Computed values

tetragonal YCo [I4₁/amd] by DFT (r2SCAN) -> enthalpy of formation -0.08 eV/atom
orthorhombic aluminum orthophosphate [Cmmm] by DFT (r2SCAN) -> calculated density 4.20 g/cm³, energy relative to the most stable decomposition products 315 meV per atom, atomization energy per atom 5.60 eV/atom; vs expt.: AlPO4 (berlinite, P3121): density = 2.56 g/cm³
monoclinic Mg₃In₄Te₉ [C2] by r²SCAN+rVV10 -> enthalpy of formation -0.65 eV/atom
rhombohedral Ti₃NbAs₅ [R3m] by r²SCAN+rVV10 -> calculated density 6.16 g/cm³, energy relative to the most stable decomposition products 101 meV per atom, atomization energy per atom 4.92 eV/atom, electronic DOS g(E_F) 0.57 per eV per atom
LaTm3Se3S3 [I213] by hybrid DFT (HSE06) (remark: 4f levels left out) -> computed minimum direct band gap 2.88 eV
NiAs-type chromium(II) telluride by r²SCAN+rVV10 -> cell volume per atom 23.4 A^3/atom; vs expt.: volume = 21.31 Å³/atom (diffraction)
hexagonal vanadium monophosphide [P6̄m2] by r²SCAN+rVV10 -> cell volume per atom 13.2 A^3/atom; vs expt.: VP (P63/mmc): volume = 13.62 Å³/atom (diffraction)
monoclinic YCrNbO₆ [Pc] by r²SCAN+U (remark: the magnetic order is undecided) -> magnetic moment per atom 0.22 μ_B/atom